Computed values

ZnSnGeO5 in C2/c, no. 15 / GGA-PBEsol / mean atomic volume 13 Å3/atom
Cd2Zn2S3Se in R3m, no. 160, Sb incorporated on the Cd sublattice (site 1 of 2), 1/8 substitution / TM / total spin magnetic moment of the cell 0.926 Bohr magnetons / largest local magnetic moment (spin contribution) 0.218 Bohr magnetons
CaNi4O8 (calcium nickel oxide) in R-3m, no. 166 / PBEsol+U / largest local magnetic moment (spin contribution) 1.665 Bohr magnetons
Mg5Sc4 intermetallic in I4/mmm, no. 139, neutral vacant Mg site (next to 8 Mg and 4 Sc), in the scandium-rich limit, using a cell of 27 atoms / r²SCAN / formation energy 1.0 eV
HfZr2Ag intermetallic in P4/mmm, no. 123, (110) surface, thickness t = 4.4 Å / r²SCAN / ⟨dNN⟩ 2.874 Å / slab thickness d between the centres of the outermost atoms 2.137 Å / shortest interatomic distance d_min 2.853 Å
cubic BaMoO3, Br incorporated on the O sublattice, 1/24 substitution / MS1 (remark: doubtful: it includes the strain energy of another functional's geometry) / substitutional energy 6.3 eV
Au3Cu intermetallic in Pmmm, no. 47 / EAM (force field) / mean atomic volume 15 Å3/atom; vs measured: Au3Cu (Pm-3m): volume 17.07 Å³/atom (diffraction)
Mg3Pt2Sn2 intermetallic in P6_3/mmc, no. 194, Cu incorporated on the Mg sublattice (11-fold site), 1/18 substitution / HSE / DOS within ~0.4 eV of EF 0.262 states/eV per atom
Sr2GdNbO6 in P21/c / GGA-PBEsol / shear modulus (VRH average) 70.50 GPa / modulus of elasticity (Hill average) 181.5 GPa / largest local magnetic moment (spin contribution) 6.831 Bohr magnetons / Poisson's ratio from the Hill-averaged bulk and shear moduli 0.287
BaRh2Zn intermetallic in R-3m, no. 166, (11-20) surface, thickness t = 4.4 Å / GGA-PBEsol / specific surface energy 1.2 J/m^2
MgScRhPt intermetallic in F-43m, no. 216, neutral vacant Pt site, 32-atom simulation cell / r²SCAN / DOS within ~0.4 eV of EF 0.433 states/eV per atom
Mg2CuAl intermetallic in P6_3/mmc, no. 194 / PET-OMat-S (machine-learned potential) / mean atomic volume 18 Å3/atom